Computed values

Calculations on a copper substitutional in face-centered cubic cobalt (sublattice concentration 1/27) with DFT-PBE yield a near-Fermi-level density of states (DOS, window half-width ≈ 0.4 eV) of 1.127 states/eV per atom, a near-E<sub>F</sub> spin polarization of -67.19 %, a total spin moment per cell of 41.99 μ_B and a largest on-site spin moment of 1.641 μ_B.

With PET-OMat-S (machine-learned potential), we obtain for tetragonal ordered Sn<sub>0.5</sub>Si<sub>2.5</sub>C (P-42m, No. 111) a formation energy of 0.38 eV per atom.

Calculations on LiZnP (F-43m) with DFT-PBE yield a volume per atom of 15.8 Å³ per atom. When LiZnP (F-43m) is measured, the volume is 16.08 Å³/atom (diffraction).

With DFT-PBEsol, we obtain for the (111) facet of cubic silver oxide (8.2 Å thin film) an electron affinity χ of 4.57 eV.

With DFT-PBEsol, we obtain for the (010) facet of monoclinic GeO<sub>6</sub>Te<sub>2</sub> (P2<sub>1</sub>/c, No. 14) (10.3 Å thin film) a VBM depth below vacuum of 6.85 eV.

With DFT-PBE, we obtain for trigonal HfN<sub>3</sub>Ti<sub>2</sub> (P-3m1, No. 164) a near-Fermi-level density of states (DOS, window half-width ≈ 0.4 eV) of 0.387 states/eV per atom.

With rSCAN, we obtain for rhombohedral ordered LiTa<sub>0.5</sub>Nb<sub>0.5</sub>O<sub>3</sub> (R3, No. 146) (remark: doubtful: it includes the strain energy of another functional's geometry) a formation energy of -2.88 eV per atom.

With DFT-PBEsol, we obtain for the (100) facet of tetragonal strontium hafnate (8.6 Å thin film) a ⟨d<sub>NN</sub>⟩ of 2.102 Å, a slab thickness between the outermost nuclei of 7.625 Å and a shortest interatomic distance of 1.922 Å.

With r2SCAN+rVV10, we obtain for selenium-site phosphorus (6-fold site) in rhombohedral GeSb<sub>2</sub>Se<sub>2</sub>Te<sub>2</sub> (R3m, No. 160) (sublattice concentration 1/8) a calculated width of the largest electronic gap close to E<sub>F</sub> of 0.462 eV and a calculated energy gap between occupied and unoccupied states of 0.000 eV.

With DFT (LDA), we obtain for Mg substituting for Al in Bi2FeAlO6 (R3) (1 in 4) (remark: doubtful: it includes the strain energy of another functional's geometry) a substitution energy of 1.75 eV.

With revTPSS, we obtain for Bi substituting for Ge in YAl2Ge2 (P-3m1) (1 in 12) a near-Fermi-level density of states (DOS, window half-width ≈ 0.4 eV) of 0.322 states/eV per atom.

With PBE+D3(BJ), we obtain for a 2D slab of tetragonal BiLaOS<sub>2</sub> (P4/nmm, No. 129) (layer count 1) a VBM depth below vacuum of 5.15 eV.